Relaxed structures from a DFT study of interstitial Cr in ZrO2 (P42/nmc)

They can include metastable forms and reference structures, such as a clean host or a free molecule. Learned potentials proposed many of the starting structures, and made any amorphous part.

A periodic cell (CrO40Zr20, charge +4, net moment 4 μB), relaxed in DD-RSH-CAM with forces of up to 0.13 eV/Å left:
61
Lattice="3.6008 7.2017 -5.2272 3.6008 7.2017 5.2272 7.2017 -3.6008 -5.2272" pbc="T T T"
O 9.83 2.671 -7.993
O 8.018 4.561 -7.623
Zr 9.692 4.526 -6.509
Zr 6.225 4.569 -6.538
O 6.043 6.553 -5.689
O 6.311 2.714 -5.472
O 9.857 2.733 -5.434
O 9.898 6.309 -5.4
O 13.579 9.883 -5.431
O 8.129 0.959 -5.019
O 4.554 4.458 -5.024
O 8.015 4.586 -5.016
O 11.723 8.123 -5.019
O 8.07 8.094 -4.888
O 4.294 8.079 -4.363
Cr 6.189 8.088 -4.445
Zr 4.626 2.635 -4.01
Zr 8.08 2.773 -3.978
Zr 11.736 6.326 -4.015
Zr 7.933 -0.724 -3.898
Zr 4.337 6.087 -3.86
Zr 11.725 9.869 -3.899
Zr 8.322 6.284 -3.821
Zr 8.294 9.94 -3.843
O 6.293 6.651 -3.151
O 6.289 9.527 -3.156
O 2.756 2.66 -3.048
O 6.246 -0.96 -2.799
O 6.364 2.704 -2.835
O 9.797 2.674 -2.83
O 10.014 6.264 -2.805
O 9.989 9.931 -2.795
O 4.618 0.895 -2.489
O 8.113 0.757 -2.37
O 4.527 4.537 -2.373
O 8.07 4.62 -2.385
O 11.742 8.039 -2.397
O 8.046 11.625 -2.402
O 8.259 8.085 -2.346
Zr 2.708 0.877 -1.882
O 4.459 8.055 -1.867
Zr 6.329 0.852 -1.323
Zr 6.292 4.378 -1.271
Zr 2.679 4.469 -1.288
Zr 9.841 4.495 -1.314
Zr 6.466 8.063 -1.28
Zr 9.997 8.098 -1.306
Zr 6.288 11.756 -1.272
O 2.401 2.417 -0.466
O 6.387 6.19 -0.418
O 6.329 9.924 -0.413
O 6.253 2.649 -0.188
O 9.932 6.286 -0.215
O 4.358 4.417 0.22
O 8.143 4.404 0.209
O 8.085 8.063 0.214
O 4.608 8.067 0.286
Zr 8.11 6.208 1.213
Zr 4.341 6.269 1.262
O 6.259 6.287 2.167
O 4.39 8.002 2.8

A periodic cell (CrO40Zr20, charge +2), relaxed in DD-RSH-CAM:
61
Lattice="3.6008 7.2017 -5.2272 3.6008 7.2017 5.2272 7.2017 -3.6008 -5.2272" pbc="T T T"
O 9.927 2.705 -8.125
O 8.041 4.501 -7.62
Zr 9.871 4.503 -6.6
Zr 6.294 4.498 -6.427
O 6.305 2.668 -5.51
O 9.926 2.709 -5.515
O 6.281 6.327 -5.509
O 9.868 6.283 -5.535
O 13.465 9.887 -5.515
O 8.113 0.874 -4.991
O 4.524 4.516 -4.986
O 8.06 4.48 -4.986
O 8.11 8.066 -4.999
O 11.677 8.065 -5.002
Zr 4.456 2.731 -3.953
Zr 8.132 6.265 -3.954
Zr 11.693 6.298 -3.959
Zr 11.81 9.795 -3.954
Zr 8.094 -0.903 -3.937
Zr 8.061 2.659 -3.945
Zr 4.527 6.337 -3.944
Zr 7.99 9.781 -3.945
O 9.895 9.949 -2.97
O 6.328 -0.906 -2.893
O 2.669 2.685 -2.905
O 6.276 2.723 -2.91
O 9.861 2.691 -2.897
O 6.311 6.272 -2.909
O 9.917 6.312 -2.904
O 6.259 9.903 -2.892
O 4.501 0.866 -2.382
O 8.084 0.925 -2.361
O 4.464 4.484 -2.389
O 8.122 4.513 -2.389
O 4.502 8.071 -2.361
O 8.087 8.13 -2.381
O 11.71 8.15 -2.378
O 8.148 11.697 -2.393
Zr 6.292 4.498 -1.477
Zr 6.316 11.694 -1.374
Zr 2.701 0.899 -1.344
Zr 6.3 0.916 -1.295
Zr 2.69 4.505 -1.321
Zr 9.897 4.49 -1.324
Zr 6.286 8.079 -1.297
Zr 9.887 8.096 -1.345
O 2.743 2.68 -0.291
O 6.297 2.761 -0.274
O 6.292 6.235 -0.273
O 9.844 6.315 -0.291
O 6.321 9.914 -0.307
O 0.871 0.92 0.237
O 4.511 8.132 0.225
O 8.076 8.132 0.227
O 4.53 4.497 0.3
O 8.057 4.499 0.3
Cr 6.293 4.498 1.265
Zr 4.377 6.402 1.275
Zr 8.197 6.415 1.284
O 6.291 6.249 2.258
O 4.48 8.048 2.85

A periodic cell (CrO40Zr20, charge +2, net moment 4 μB), relaxed in DD-RSH-CAM with forces of up to 0.15 eV/Å left:
61
Lattice="3.6008 7.2017 -5.2272 3.6008 7.2017 5.2272 7.2017 -3.6008 -5.2272" pbc="T T T"
O 9.941 2.703 -8.07
O 8.037 4.497 -7.483
Zr 9.868 4.518 -6.58
Zr 6.292 4.498 -6.363
O 6.339 2.639 -5.576
O 6.248 6.358 -5.573
O 9.904 2.729 -5.47
O 9.866 6.29 -5.516
O 13.486 9.866 -5.471
O 8.156 0.866 -4.993
O 8.104 8.054 -5.049
O 11.684 8.056 -5.014
O 4.54 4.507 -4.907
O 8.047 4.489 -4.908
Zr 4.431 2.713 -3.954
Zr 8.155 6.283 -3.952
Zr 11.695 6.297 -3.953
Zr 7.942 9.731 -3.962
Zr 8.093 -0.904 -3.942
Zr 8.08 2.64 -3.95
Zr 4.505 6.355 -3.949
Zr 11.864 9.75 -3.924
O 9.89 9.856 -3.114
O 6.283 2.745 -2.998
O 6.302 6.252 -2.995
O 6.34 -0.908 -2.875
O 2.66 2.636 -2.902
O 9.926 6.361 -2.902
O 6.246 9.904 -2.876
O 9.845 2.694 -2.842
O 4.527 0.888 -2.42
O 8.087 0.93 -2.377
O 4.502 8.065 -2.376
O 8.061 8.109 -2.42
O 11.736 8.137 -2.376
O 4.43 4.45 -2.331
O 8.158 4.547 -2.332
O 8.149 11.705 -2.255
Zr 6.294 4.497 -1.568
Zr 2.704 0.901 -1.407
Zr 9.882 8.093 -1.404
Zr 6.32 11.679 -1.351
Zr 6.318 0.927 -1.312
Zr 2.687 4.506 -1.261
Zr 9.898 4.489 -1.258
Zr 6.272 8.067 -1.31
O 6.294 2.767 -0.42
O 6.296 6.224 -0.415
O 2.729 2.654 -0.288
O 9.858 6.342 -0.288
O 6.323 9.906 -0.29
O 0.829 0.928 0.236
O 4.504 8.139 0.215
O 8.083 8.142 0.18
O 4.431 4.5 0.448
O 8.159 4.495 0.447
Cr 6.294 4.499 1.234
Zr 4.324 6.446 1.307
Zr 8.246 6.466 1.266
O 6.297 6.35 2.118
O 4.45 8.062 2.853

A periodic cell (CrO40Zr20, net moment 2 μB), relaxed in DD-RSH-CAM with forces of up to 0.15 eV/Å left:
61
Lattice="3.6008 7.2017 -5.2272 3.6008 7.2017 5.2272 7.2017 -3.6008 -5.2272" pbc="T T T"
O 9.881 2.739 -8.124
O 8.101 4.519 -7.579
Zr 9.96 4.501 -6.591
Zr 6.332 4.487 -6.515
O 6.312 6.277 -5.553
O 6.28 2.68 -5.533
O 9.93 2.719 -5.533
O 9.871 6.303 -5.507
O 13.557 9.898 -5.515
O 8.108 0.948 -4.988
O 4.508 4.45 -5.011
O 8.101 4.45 -4.99
O 11.674 8.125 -4.955
O 7.99 8.1 -4.899
Zr 4.443 6.193 -3.955
Zr 8.163 10.01 -3.956
Zr 8.047 -0.801 -3.94
Zr 4.505 2.692 -3.913
Zr 8.103 2.7 -3.923
Zr 8.161 6.2 -3.942
Zr 11.707 6.347 -3.912
Zr 11.704 9.902 -3.926
Cr 6.306 8.101 -3.663
O 6.295 -0.939 -2.879
O 2.682 2.606 -2.916
O 9.904 2.632 -2.916
O 6.303 2.767 -2.916
O 6.297 6.041 -2.949
O 9.912 6.338 -2.879
O 9.926 9.86 -2.896
O 6.309 10.157 -2.943
O 4.428 4.448 -2.377
O 4.595 8.096 -2.355
O 8.009 8.102 -2.357
O 8.18 11.753 -2.378
O 4.546 0.931 -2.322
O 8.04 0.938 -2.341
O 8.169 4.462 -2.342
O 11.707 8.081 -2.349
Zr 2.703 0.9 -1.37
Zr 6.277 4.51 -1.377
Zr 9.847 8.099 -1.364
Zr 6.331 11.694 -1.377
Zr 6.302 0.907 -1.287
Zr 2.674 4.512 -1.287
Zr 9.905 4.494 -1.288
Zr 6.303 8.105 -1.063
O 2.7 2.724 -0.322
O 6.253 2.706 -0.287
O 9.94 6.298 -0.279
O 6.327 6.241 -0.242
O 6.279 9.965 -0.238
O 4.499 4.552 0.217
O 1.023 0.899 0.331
O 8.131 4.477 0.27
O 4.47 8.121 0.301
O 8.136 8.083 0.3
Zr 4.501 6.311 1.314
Zr 8.102 6.257 1.313
O 6.324 6.394 2.307
O 4.461 8.068 2.906

A periodic cell (CrO40Zr20, charge +5, net moment 1 μB), relaxed in DD-RSH-CAM with forces of up to 0.20 eV/Å left:
61
Lattice="3.6008 7.2017 -5.2272 3.6008 7.2017 5.2272 7.2017 -3.6008 -5.2272" pbc="T T T"
O 9.776 2.594 -7.941
O 8.101 4.572 -7.601
Zr 6.323 4.55 -6.511
Zr 9.875 4.495 -6.506
O 6.348 6.527 -5.712
O 6.297 2.69 -5.416
O 9.883 2.687 -5.41
O 9.844 6.363 -5.402
O 13.591 9.993 -5.325
O 8.134 0.895 -4.995
O 4.55 4.522 -4.97
O 8.039 4.495 -4.993
O 11.753 8.165 -5.025
O 7.919 8.123 -4.84
Cr 6.279 8.079 -4.424
Zr 4.633 2.637 -3.99
Zr 8.09 2.698 -3.976
Zr 11.708 6.359 -4.002
Zr 7.89 -0.78 -3.887
Zr 8.304 6.168 -3.869
Zr 11.69 9.886 -3.86
Zr 4.264 6.136 -3.758
Zr 8.31 10.025 -3.763
O 6.303 6.753 -3.235
O 6.273 9.406 -3.23
O 2.736 2.684 -3.071
O 6.235 -0.877 -2.81
O 6.397 2.666 -2.769
O 9.783 2.705 -2.766
O 9.962 6.234 -2.807
O 9.998 9.97 -2.717
O 4.607 0.942 -2.459
O 8.195 0.697 -2.386
O 4.539 4.558 -2.354
O 7.992 4.669 -2.386
O 11.68 7.996 -2.374
O 8.04 11.612 -2.359
O 4.379 8.007 -2.285
O 8.207 8.13 -2.308
Zr 2.694 0.885 -1.898
Zr 6.399 0.862 -1.399
Zr 9.791 4.503 -1.393
Zr 2.653 4.428 -1.281
Zr 6.287 8.081 -1.282
Zr 9.907 8.079 -1.28
Zr 6.244 4.336 -1.178
Zr 6.338 11.833 -1.176
O 2.582 2.445 -0.48
O 6.275 6.223 -0.456
O 6.304 9.941 -0.457
O 9.939 6.214 -0.178
O 6.187 2.572 -0.101
O 8.03 4.404 0.204
O 8.066 8.05 0.242
O 4.417 4.439 0.257
O 4.518 8.121 0.254
O 1.033 0.847 0.413
Zr 8.085 6.212 1.226
Zr 4.347 6.329 1.245
O 6.25 6.283 2.155
O 4.382 8.013 2.781

A periodic cell (CrO40Zr20, charge +4, net moment 2 μB), relaxed in HSE06:
61
Lattice="3.6008 7.2017 -5.2272 3.6008 7.2017 5.2272 7.2017 -3.6008 -5.2272" pbc="T T T"
O 9.834 2.672 -7.976
O 8.024 4.558 -7.639
Zr 9.706 4.524 -6.517
Zr 6.229 4.568 -6.538
O 6.039 6.545 -5.68
O 6.313 2.713 -5.463
O 9.867 2.728 -5.421
O 9.908 6.308 -5.392
O 13.579 9.885 -5.42
O 8.132 0.959 -5.028
O 4.555 4.459 -5.03
O 8.008 4.589 -5.025
O 11.721 8.131 -5.026
O 8.065 8.092 -4.923
O 4.282 8.079 -4.382
Cr 6.183 8.087 -4.446
Zr 4.622 2.637 -4.006
Zr 8.079 2.775 -3.978
Zr 11.736 6.339 -4.011
Zr 7.936 -0.722 -3.899
Zr 4.341 6.086 -3.857
Zr 11.726 9.874 -3.895
Zr 8.317 6.286 -3.826
Zr 8.29 9.933 -3.842
O 6.29 6.643 -3.145
O 6.286 9.53 -3.147
O 2.755 2.673 -3.038
O 6.25 -0.958 -2.79
O 6.365 2.698 -2.82
O 9.8 2.676 -2.816
O 10.011 6.266 -2.795
O 9.984 9.931 -2.781
O 4.614 0.894 -2.495
O 8.116 0.765 -2.377
O 4.527 4.528 -2.376
O 8.069 4.619 -2.396
O 11.741 8.042 -2.412
O 8.252 8.083 -2.364
O 8.043 11.629 -2.413
Zr 2.712 0.877 -1.874
O 4.463 8.055 -1.868
Zr 6.33 0.853 -1.325
Zr 6.291 4.371 -1.269
Zr 2.68 4.469 -1.283
Zr 9.84 4.496 -1.316
Zr 6.457 8.064 -1.281
Zr 9.993 8.098 -1.31
Zr 6.287 11.763 -1.269
O 2.396 2.423 -0.457
O 6.383 6.19 -0.412
O 6.327 9.927 -0.403
O 6.257 2.647 -0.174
O 9.926 6.29 -0.212
O 4.363 4.409 0.215
O 8.145 4.404 0.193
O 8.089 8.063 0.211
O 4.615 8.068 0.281
Zr 8.108 6.204 1.211
Zr 4.344 6.258 1.268
O 6.259 6.276 2.174
O 4.398 8.004 2.784

A periodic cell (CrO40Zr20, net moment 2 μB), relaxed in HSE06 with forces of up to 0.12 eV/Å left:
61
Lattice="3.6008 7.2017 -5.2272 3.6008 7.2017 5.2272 7.2017 -3.6008 -5.2272" pbc="T T T"
O 9.887 2.749 -8.107
O 8.098 4.519 -7.59
Zr 9.958 4.502 -6.586
Zr 6.326 4.477 -6.514
O 6.276 2.671 -5.514
O 9.934 2.728 -5.514
O 6.308 6.264 -5.544
O 9.877 6.299 -5.494
O 13.549 9.903 -5.503
O 8.115 0.949 -4.999
O 8.095 4.45 -5.001
O 4.505 4.452 -5.021
O 11.679 8.122 -4.963
O 8.007 8.097 -4.916
Zr 4.454 6.206 -3.958
Zr 8.152 9.997 -3.958
Zr 8.064 -0.808 -3.943
Zr 4.501 2.693 -3.911
Zr 8.103 2.7 -3.922
Zr 8.144 6.207 -3.944
Zr 11.705 6.342 -3.908
Zr 11.704 9.902 -3.922
Cr 6.306 8.102 -3.697
O 6.302 -0.945 -2.866
O 2.68 2.608 -2.908
O 9.906 2.626 -2.904
O 6.301 2.773 -2.904
O 6.295 6.05 -2.917
O 9.905 6.345 -2.866
O 9.921 9.85 -2.879
O 6.31 10.149 -2.911
O 4.429 4.447 -2.389
O 8.163 4.46 -2.352
O 4.617 8.098 -2.362
O 7.988 8.1 -2.363
O 11.71 8.082 -2.361
O 8.178 11.755 -2.39
O 4.553 0.931 -2.332
O 8.047 0.94 -2.35
Zr 2.703 0.9 -1.354
Zr 6.275 4.503 -1.374
Zr 9.85 8.098 -1.36
Zr 6.333 11.702 -1.373
Zr 6.311 0.902 -1.289
Zr 2.68 4.522 -1.287
Zr 9.896 4.499 -1.291
Zr 6.303 8.104 -1.091
O 2.704 2.736 -0.313
O 6.261 2.7 -0.276
O 9.933 6.302 -0.266
O 6.328 6.258 -0.248
O 6.28 9.947 -0.245
O 4.501 4.55 0.206
O 1.005 0.903 0.313
O 8.127 4.481 0.262
O 4.494 8.119 0.281
O 8.112 8.085 0.28
Zr 4.505 6.309 1.316
Zr 8.105 6.262 1.318
O 6.326 6.392 2.317
O 4.455 8.068 2.896

A periodic cell (CrO40Zr20, charge +3, net moment 3 μB), relaxed in HSE06 with forces of up to 0.15 eV/Å left:
61
Lattice="3.6008 7.2017 -5.2272 3.6008 7.2017 5.2272 7.2017 -3.6008 -5.2272" pbc="T T T"
O 9.997 2.707 -8.008
O 8.207 4.547 -7.495
Zr 6.313 4.521 -6.557
Zr 9.944 4.52 -6.51
O 6.332 2.664 -5.678
O 6.298 6.376 -5.676
O 9.9 2.721 -5.404
O 9.932 6.324 -5.427
O 13.528 9.911 -5.406
O 8.123 0.872 -4.985
O 4.568 4.512 -4.968
O 8.058 4.526 -4.962
O 11.656 8.134 -4.962
O 8.2 8.173 -4.983
Zr 4.368 2.722 -3.991
Zr 8.118 2.684 -4.004
Zr 8.254 6.316 -3.984
Zr 11.716 6.311 -3.951
Zr 4.504 6.356 -4.006
Zr 8.113 -0.883 -3.873
Zr 4.709 -0.802 -3.815
Zr 7.917 9.843 -3.815
Zr 11.915 9.842 -3.841
O 9.918 10.281 -3.206
O 6.267 2.705 -3.082
O 6.351 6.332 -3.081
O 2.633 2.703 -2.8
O 9.826 2.733 -2.78
O 9.994 6.333 -2.799
O 6.401 -0.826 -2.742
O 6.225 9.866 -2.745
O 4.396 4.46 -2.459
O 8.228 4.579 -2.451
O 4.479 0.855 -2.359
O 8.101 0.981 -2.352
O 4.527 8.057 -2.351
O 8.149 8.18 -2.363
O 11.685 8.261 -2.338
O 8.018 11.7 -2.279
Zr 6.312 4.517 -1.928
Zr 2.715 1.016 -1.255
Zr 6.328 0.982 -1.285
Zr 2.679 4.541 -1.284
Zr 9.94 4.495 -1.28
Zr 6.301 8.047 -1.288
Zr 9.906 8.02 -1.252
Zr 6.281 11.713 -1.284
O 6.361 2.974 -0.511
O 6.295 6.062 -0.513
O 2.734 2.735 -0.152
O 9.895 6.304 -0.151
O 6.296 9.909 -0.206
O 0.902 0.965 0.242
O 8.036 8.069 0.244
O 4.576 8.093 0.265
O 4.414 4.513 0.415
O 8.23 4.523 0.431
Cr 6.321 4.52 0.706
Zr 4.311 6.387 1.394
O 6.309 5.961 2.02
O 4.539 7.978 2.888

A periodic cell (CrO40Zr20), relaxed in DD-RSH-CAM:
61
Lattice="3.6008 7.2017 -5.2272 3.6008 7.2017 5.2272 7.2017 -3.6008 -5.2272" pbc="T T T"
O 9.901 2.729 -8.146
O 8.111 4.512 -7.606
Zr 9.957 4.514 -6.582
Zr 6.323 4.461 -6.548
O 6.311 6.241 -5.591
O 6.278 2.669 -5.548
O 9.931 2.731 -5.548
O 9.867 6.318 -5.526
O 13.58 9.908 -5.544
O 8.11 0.95 -5.021
O 4.519 4.45 -5.03
O 8.098 4.449 -5.023
O 11.669 8.14 -4.977
O 7.914 8.101 -4.816
Zr 8.106 -0.818 -3.979
Zr 8.104 2.701 -3.961
Zr 4.491 6.22 -3.991
Zr 8.104 6.219 -3.981
Zr 8.114 9.986 -3.993
Zr 4.495 2.71 -3.906
Zr 11.696 6.365 -3.901
Zr 11.702 9.902 -3.92
Cr 6.304 8.096 -3.401
O 6.292 6.087 -2.975
O 6.315 10.105 -2.968
O 6.33 -0.938 -2.9
O 2.679 2.616 -2.926
O 6.31 2.735 -2.934
O 9.898 2.664 -2.934
O 9.881 6.335 -2.9
O 9.903 9.87 -2.919
O 8.088 0.938 -2.369
O 4.45 4.439 -2.397
O 8.123 4.459 -2.37
O 11.697 8.089 -2.377
O 8.156 11.762 -2.398
O 4.545 0.919 -2.254
O 4.615 8.091 -2.262
O 7.992 8.098 -2.261
Zr 6.263 4.485 -1.375
Zr 9.85 8.086 -1.354
Zr 6.347 11.721 -1.374
Zr 2.704 0.901 -1.313
Zr 6.355 0.902 -1.336
Zr 2.684 4.541 -1.321
Zr 9.855 4.499 -1.337
Zr 6.304 8.105 -0.994
O 2.7 2.763 -0.359
O 6.229 2.696 -0.318
O 9.94 6.283 -0.298
O 6.329 6.218 -0.248
O 6.278 9.99 -0.242
O 8.135 4.463 0.248
O 4.489 4.554 0.198
O 1.094 0.902 0.411
O 4.485 8.127 0.359
O 8.12 8.079 0.36
Zr 8.116 6.239 1.325
Zr 4.511 6.294 1.32
O 6.328 6.382 2.297
O 4.463 8.078 2.973
